Simulation summary

Na4LiCu5O6F2 (P21/m)
functional: r²SCAN
E_f: -1.47 eV/atom

Ba8Ti6O19(O2) (Pm)
functional: r²SCAN+U+rVV10
E_f: -3.29 eV/atom

Sb3AsS4Br4 (P1)
functional: r²SCAN+rVV10
E_f: -0.47 eV/atom

vanadium molybdenum carbide (VMo3C3) (Pm-3m)
functional: r²SCAN
E_f: -0.11 eV/atom

Hf3Sn2O8 (P21/c)
functional: r²SCAN
E_f: -3.04 eV/atom

WF5 (P-1)
functional: r²SCAN+rVV10
E_f: -2.77 eV/atom
expt.: WF5 (C2/m): formation enthalpy -1457 kJ/mol (alkaline hydrolysis calorimetry)

rubidium hafnium telluride (Rb2HfTe3) (P21/c)
functional: r²SCANh
E_f: -1.24 eV/atom

AlMo4N6 (P-31m)
functional: r²SCAN
E_f: -0.72 eV/atom